Calculated properties

According to hybrid DFT (HSE06), CaMn3O4 (space group Pmn2_1) has a highest magnetic moment on any atom of 4.01 μB, a saturation magnetisation μ_0M_s of 0.00 T and a magnetic energy difference ΔE = E_other − EFM (lowest-energy other order) of -113 meV per magnetic atom. At the DFT (r2SCAN) level, CaHf2MnSe6 (space group P-1) shows a cell volume per atom of 26.5 A^3/atom. At the DFT (PBEsol) level, Ti3Mn3C (space group Fd-3m) (remark: the magnetic order is undecided) shows a highest magnetic moment on any atom of 0.55 μB, a saturation magnetisation μ_0M_s of 0.09 T, an absolute spin polarisation at the Fermi level of 10 % and a magnetic energy difference ΔE = E_other − EFM (lowest-energy other order) of 2 meV per magnetic atom. According to r2SCAN+rVV10, 2H alpha-indium(III) selenide has a ΔHf of -0.68 eV per atom. Experiment gives In2Se3 (phase not stated) a formation enthalpy of -345.6 kJ/mol (298 K). At the r2SCAN+U level, Mo4O8Zn (space group C2) shows a magnetic moment per atom of 0.00 μ_B/atom. At the hybrid DFT (HSE06) level, vanadium monoselenide (space group P6_3/mmc) shows a calculated minimum direct energy gap of 2.94 eV. At the DFT (r2SCAN) level, LaMoN3 (space group P4mm) shows a ρ of 6.72 g/cc, an energy relative to competing phases of 20 meV/atom, an E_coh of 5.87 eV per atom and an electronic density of states at the Fermi level N(EF) of 0.10 per eV per atom. At the DFT (r2SCAN) level, the (31-1) Pd2V surface (space group C2/c) shows a surface formation energy of 1.81 J/m^2. At the DFT (r2SCAN) level, Mg3O5Ru (space group C2/m) shows a highest magnetic moment on any atom of 1.21 μB, a saturation magnetisation μ_0M_s of 0.00 T and a magnetic energy difference ΔE = E_other − EFM (lowest-energy other order) of -5 meV per magnetic atom. According to r2SCAN+U, Ni3O5Pt (space group C2/m) has a highest magnetic moment on any atom of 1.68 μB, a saturation magnetisation μ_0M_s of 0.00 T and a magnetic energy difference ΔE = E_other − EFM (lowest-energy other order) of -51.8 meV per magnetic atom. According to r2SCANh, GaO8TaTi2 (space group P2_1/m) has a calculated minimum direct energy gap of 3.33 eV and a ρ of 6.21 g/cc. According to DFT (r2SCAN), AgCoMoSiVZn (space group P1) (remark: the magnetic order is undecided) has a highest magnetic moment on any atom of 1.23 μB, a saturation magnetisation μ_0M_s of 0.00 T, an absolute spin polarisation at the Fermi level of 0.00 % and a magnetic energy difference ΔE = E_other − EFM (lowest-energy other order) of -2 meV per magnetic atom. According to a learned potential, on a structure that the potential relaxed and DFT didn't, MgSe4V2 (space group Pnma) has a volume after relaxation with a machine-learning interatomic potential instead of DFT of 19.61 A^3/atom, an energy of formation ΔEf from a machine-learned interatomic potential at the geometry optimized with that potential rather than DFT of -0.923 eV per atom and a MLIP energy above competing phases (MLIP-relaxed structure, no DFT relaxation) of 136 meV/atom. At the r2SCAN+rVV10 level, AlAs2Cu3 (space group P6_3/mmc) shows a ΔHf of 0.04 eV per atom. At the DFT (r2SCAN) level, S5SiSr2Zn (space group P2_1/c) shows a ρ of 3.41 g/cc and an E_coh of 4.31 eV per atom. According to DFT (r2SCAN), Nb2O5Ta (space group Pm-3n) has a magnetic moment per atom of 0.00 μ_B/atom. According to r2SCAN+rVV10, thallium bismuth selenide (space group R-3m) has an incompressibility of 43 GPa. Experimentally, it has a bulk modulus of 35.1 GPa (powder, equation of state under pressure). At the r2SCAN+rVV10 level, AsO5Sb (space group C2/c) (non-spin-polarized) shows a ρ of 4.97 g/cc and an E_coh of 4.30 eV per atom. According to rev-vdW-DF2, Pb2Sb2Te3 (space group R-3m) has a calculated band gap Eg of 0.00 eV. According to DFT (r2SCAN), Sr2NbMoO6 (space group P21/c) has a magnetic moment per atom of 0.00 μ_B/atom. At the DFT (r2SCAN) level, the (11-20) As2Cu4Sr surface (space group R-3m) shows a surface formation energy of 0.82 J/m^2. According to DFT (r2SCAN), BS5SrW (space group P-1) has a cell volume per atom of 22.0 A^3/atom. According to DFT (r2SCAN), BiGeTa6 (space group P4/nmm) has a cell volume per atom of 19.4 A^3/atom. At the r2SCAN+rVV10 level, Ag2O5S2 (space group C2) shows a ΔHf of -0.96 eV per atom.